- monoclinic GeCSe4 (C2/m), under 1.5 GPa pressure: DFT (PBEsol) average volume per atom 23.7 Å3/atom
- hexagonal PbSe (P63/mmc): rVV10 average volume per atom 36.9 Å3/atom [lab value: PbSe (Fm-3m): volume 28.71 Å³/atom (diffraction)]